DFT results

Within PBE, LuTaO₄ (lutetium orthotantalate) in P4̄m2 (remark: doubtful) is found to have an electron effective mass of 0.70 m₀. Within rev-vdW-DF2, Sn2HfZrO6 in R3m (at 6 GPa) is found to have an electron effective mass of 0.38 m₀. AlIn₂Sb₂As in P3m1 was studied in PBEsol, where its c44 equals 21.76 GPa, its Poisson's ratio (Hill) equals 0.294, its empirical Vickers hardness estimate equals 3.594 GPa, its longitudinal acoustic velocity (polycrystalline average) equals 3.965 km s⁻¹, its transverse elastic wave velocity in the polycrystal equals 2.142 km s⁻¹ and its Debye temperature from elastic constants equals 227.4 K. Within PBEsol, cubic caesium silver bismuth bromide (-2.25% [111] uniaxial strain) is found to have an a of 11.17 Å, a mass density of 5.065 g/cc, an average nearest-neighbor distance ⟨dNN⟩ of 2.987 Å, a shortest bond length from Bi to its first coordination sphere of 2.838 Å, a longest center-to-vertex distance in the Bi coordination polyhedron of 2.838 Å and an average transverse strain of 0.864 %. Experimentally, unstrained Cs2AgBiBr6 (Fm-3m) has a = 11.271 Å. GaInAsSb in Pmm2 (+1.6% (100) biaxial strain, out-of-plane dimension fixed) was studied in PBEsol, where its E_strain equals 5.508 meV atom⁻¹ and its half-trace of the in-plane stress tensor (compression negative) equals 1.944 GPa. Within PBEsol, Cs3CoBr5 in I4/mcm is found to have a formation energy per atom of -1.5 eV atom⁻¹. Within HSE06@PBE, Ga₃InS₄ in P3m1 ((0001) in-plane biaxial strain of -1%) is found to have a computed bandgap of 2.3 eV. CuCdO2 in P4/nmm (on the lattice of CuZnO2) was studied in PBEsol, where its electronic DOS in a window of about ±0.4 eV centered on the Fermi energy equals 0.430 states/eV per atom. Within PBEsol, ZnCd₃S₂Se₂ in R3m (+3% (112̄0) biaxial strain, out-of-plane dimension fixed) is found to have a reciprocal of the direction-averaged inverse hole effective mass of 0.167 m₀, an E_strain of 16.48 meV atom⁻¹ and a half-trace of the in-plane stress tensor (compression negative) of 3.550 GPa. Within PBE, In₇Co₂La in I4/mmm is found to have an a of 4.577 Å and a c-axis lattice parameter of 21.96 Å. Within r²SCAN+rVV10, zinc-blende SiGe (remark: doubtful: it includes the strain energy of another functional's geometry) is found to have a total energy with respect to the Cm structure of 9.33 meV atom⁻¹. ZnAl2O4 in I4/mmm was studied in AM05 (remark: doubtful: it includes the strain energy of another functional's geometry), where its formation energy per atom equals -1.4 eV atom⁻¹. Experiment gives ZnAl2O4 (gahnite, Fd-3m) a formation enthalpy of -493.6 kcal/mol (298 K). Ge₃Si₃N₈ in Cc ((001) in-plane biaxial strain of +1%) was studied in PBEsol, where its a equals 8.093 Å, its b lattice parameter equals 14.01 Å, its c-axis lattice parameter equals 5.742 Å, its mass density equals 4.226 g/cc, its average nearest-neighbor distance ⟨dNN⟩ equals 1.766 Å and its shortest bond length from N to its first coordination sphere equals 1.733 Å. Within MACE-MPA-0 (machine-learned potential), FeMnGe₄ in I422 is found to have a mean atomic volume of 15 Å³/atom. A sheet of SnPbSSe was studied in PBE (remark: doubtful: the k-points may have missed a band edge, or a crossing of bands), where its computed bandgap equals 1.0 eV. Within PBEsol, HfO2 in P42/nmc (-1.2% biaxial strain in the (001) plane) is found to have an out-of-plane strain normal to (001) of 0.546 %. Within PBE+D3(BJ), delafossite CuAlO2 in R-3m is found to have a computed bandgap of 1.7 eV. delta′-dititanium nitride ((001) in-plane biaxial strain of +0.75%) was studied in PBEsol, where its computed bandgap equals 0.0 eV. MgCdWGeO6 in R3 was studied in r²SCAN, where its computed smallest valence-to-conduction band gap at the same k-point equals 2.071 eV. WSSe in P6̄m2 ((0001) in-plane biaxial strain of -0.8%) was studied in GFN1-xTB (tight binding), where its E_strain equals 1.616 meV atom⁻¹ and its half-trace of the in-plane stress tensor (compression negative) equals -1.828 GPa. Within PBEsol, Pb₂ZrTiO₆ (lead zirconate titanate 50/50) in P4mm is found to have a mass density of 7.968 g/cc, an average nearest-neighbor distance ⟨dNN⟩ of 2.038 Å, an a of 5.634 Å, a c-axis lattice parameter of 4.264 Å and a Pb-site bond length averaged over the 12 nearest neighbours of 2.918 Å. Within r²SCAN, Cu2NiSn in Amm2 (remark: doubtful: it includes the strain energy of another functional's geometry) is found to have a formation energy per atom of 0.0 eV atom⁻¹. In experiments on Cu2NiSn (alloy, Fm-3m), the formation enthalpy is -56.39 kJ/mol (298 K, tin solution drop calorimetry). NbTaCN in P3m1 (+2.4% [0001] uniaxial strain, lateral dimensions fixed) was studied in AM05, where its electronic DOS in a window of about ±0.2 eV centered on the Fermi energy equals 0.548 states/eV per atom and its average band velocity magnitude at EF equals 3.605 10⁵ m/s. Within PBEsol, Nb (columbium) is found to have a bulk modulus B of 180 GPa. When it is measured, the bulk modulus is 170.3 GPa (bcc, polycrystal, 298 K).